tetragonal Fr₅HBr₄ (I4/m) by mBEEF -> theoretical E_gap 3.10 eV
tetragonal ordered Rh₅Zn₀.₅Cd₀.₅ (I4/mmm) by DFT (LDA) (remark: doubtful: it includes the strain energy of another functional's geometry) -> formation energy per atom 0.00 eV per atom
rhombohedral TiV₂MoS₆ (R3) by TASK -> density of electronic states g(E) within roughly 0.2 eV on either side of the Fermi level 0.691 states/eV per atom
Ge7Si3 (R3m) by DFT-HSE06 -> formation energy per atom 0.01 eV per atom
rhombohedral CdB₂GeO₆ (R3̄) by DFT-PBEsol -> static relative permittivity 10.0
Y2CoPdC (P4/mmm) by optB88-vdW -> formation energy per atom -0.67 eV per atom
PtAu (Pmmn) by MACE-MPA-0 (machine-learned potential) -> formation energy per atom 0.05 eV per atom
trigonal Cs₂LiInF₆ (P3̄m1), under +2.25% shear between [112̄0] and [0001] by DFT-r2SCAN -> E_strain 0.172 meV per atom, shear stress 0.133 GPa
BaSr2CaZn (P4/mmm) by DFT-r2SCAN (remark: doubtful) -> free-carrier plasma energy averaged over all directions 2.369 eV, mean ρ0 × λ over crystal directions 27.69 10⁻¹⁶ Ω m²
monoclinic Ga₃NSbAs (Cc) by DFT-PBEsol -> ρ 5.868 g/cm³, mean NN distance 2.163 angstrom, a 6.588 angstrom, b lattice parameter 11.59 angstrom, lattice constant c 6.581 angstrom, conventional unit cell angle β 108.9 degrees
tetragonal TiIrRhAl₆ (P4mm) by DFT-PBEsol -> formation energy per atom -0.45 eV per atom
monoclinic InAl₂Se₃ (C2/m) by HSE06+D3(BJ) -> formation energy per atom -0.69 eV per atom
Ca2ScSe3 (C2/m) by DFT (LDA) -> average volume per atom 22.3 Å3/atom
orthorhombic Mn₂OsSi (Pmmm) by optB86b-vdW (remark: doubtful: it includes the strain energy of another functional's geometry) -> formation energy per atom -0.21 eV per atom
CuNb2Sb3 (P-4m2), -0.75% uniaxial strain along [001] by r2SCAN+SOC -> average volume per atom 19.8 Å3/atom
wurtzite CdO (P63mc), started as wurtzite by DFT-HSE06 (remark: doubtful: it includes the strain energy of another functional's geometry) -> formation energy per atom -1.03 eV per atom [experimental value: CdO (cubic, Fm-3m): formation enthalpy -1.339 eV/atom (298 K)]
cubic MgScPtAu (F4̄3m) by HISS -> elastic stiffness c44 57.20 GPa, VRH Poisson's ratio 0.342, longitudinal wave speed cL in a polycrystal 3.986 km s⁻¹, transverse wave speed cT in a polycrystalline solid 1.954 km s⁻¹, Debye temperature from elastic wave velocities 251.2 K
HfZrMo2Si2 (Cm) by DFT-PBEsol -> wavenumber of the lowest-lying optical phonon at the Brillouin zone centre (negative if imaginary) 126.6 cm-1, electron-phonon coupling strength λ 0.233, electron MFP at 300 K 6.003 nm
monoclinic Cd₃In₃Bi₃SeS₂ (Cm) by r2SCAN+D4+SOC -> density of electronic states g(E) within roughly 0.4 eV on either side of the Fermi level 0.060 states/eV per atom
trigonal Y₂CuAl₃ (P3m1) by DFT-r2SCAN -> formation energy per atom -0.49 eV per atom
tetragonal Zr₃AgZn₂ (P4mm) by MACE-MPA-0 (machine-learned potential) -> average volume per atom 19.3 Å3/atom
cubic NbPt₃ (Pm3̄m) by PBEsol+SOC -> average volume per atom 15.4 Å3/atom [experimental value: NbPt3 (P21/m): volume 15.35 Å³/atom (diffraction)]
cubic LiYPdGe (F4̄3m) by BEEF-vdW -> wavenumber of the lowest-lying optical phonon at the Brillouin zone centre (negative if imaginary) 127.6 cm-1
trigonal Mn₂OsC₆As₆ (P3̄1m) by mBEEF -> density of electronic states g(E) within roughly 0.4 eV on either side of the Fermi level 0.143 states/eV per atom, spin polarization near the Fermi level 87.93 %, maximum site-projected spin moment 4.263 Bohr magnetons